Calculated properties

D019 ZrNi3 (P63/mmc) | PW91 | N(E) within ~0.2 eV of E_F 0.293 states/eV per atom
half-Heusler MgAuSn | DFT-PBEsol | N(E) within ~0.2 eV of E_F 0.340 states/eV per atom | average Fermi velocity 10.11 10⁵ m/s | shear modulus (VRH average) 30.58 GPa | isotropic Young's modulus in the Voigt–Reuss–Hill (VRH) scheme 81.13 GPa | C11 111.4 GPa | C12 61.31 GPa
rhombohedral Ca2AsCl (R-3m) | DFT (LDA) | electron effective mass m* 0.41 m_e
antifluorite lithium selenide, biaxially strained by +1% in the (111) plane | DFT-PBEsol | average volume per atom 18 Å³ per atom; vs lab value: unstrained Li2Se (Fm-3m): volume 18.05 Å³/atom (diffraction)
tetragonal HfNbC2 (P4/nmm), (2,2) superlattice | DFT-PBEsol | formation energy from the elements -0.8 eV per atom
rhombohedral ScInN2 (R3m), biaxially strained by -0.8% in the (0001) plane | MACE-MPA-0+D3(BJ) (machine-learned potential) | average volume per atom 15 Å³ per atom
cubic Ga4NAs3 (P-43m) | vdW-DF2 | N(E) within ~0.2 eV of E_F 0.184 states/eV per atom
orthorhombic Al2NP (Pmc2_1) | PET-OMat-S (machine-learned potential) | bulk modulus K 120 GPa
cubic BAs (F-43m), -3% biaxial strain in the (001) plane | DFT-PBE | average volume per atom 13 Å³ per atom; vs lab value: unstrained BAs (F-43m): volume 13.63 Å³/atom (diffraction)
Mg3Bi2 (P-3m1), on the lattice of Mg3Sb2 | DFT (LDA) | bulk modulus K 58 GPa; vs lab value: unstrained Mg3Bi2 (trigonal CaAl2Si2-type, P-3m1): bulk modulus 37 GPa (300 K, equation of state fit to powder XRD)
trigonal GaBPSb (P3m1), biaxially strained by +1.5% in the (0001) plane | DFT-PBEsol | C33 226.0 GPa | C44 47.17 GPa | strain energy 5.398 meV atom⁻¹ | ν_H 0.192 | longitudinal wave velocity of the polycrystalline aggregate 5.772 km/s | isotropic aggregate V_S 3.562 km/s
cubic TaWNb2 (Fm-3m) | DFT (LDA) | N(E) within ~0.2 eV of E_F 1.020 states/eV per atom | average Fermi velocity 6.312 10⁵ m/s
cubic Co3NiSi8 (Pm-3m) | DFT-PBEsol | average volume per atom 13 Å³ per atom
antifluorite Li2S (Fm-3m) | DFT-PBEsol | C44 34.17 GPa | ν_H 0.185 | longitudinal wave velocity of the polycrystalline aggregate 7.178 km/s | isotropic aggregate V_S 4.464 km/s | Debye temperature from elastic constants 593.0 K
trigonal V2C (divanadium carbide) (P-3m1) | AM05 | N(E) within ~0.2 eV of E_F 0.526 states/eV per atom | average Fermi velocity 2.119 10⁵ m/s
trigonal WSi2C3 (P3m1) | DFT-PBEsol | theoretical band gap 0.0 eV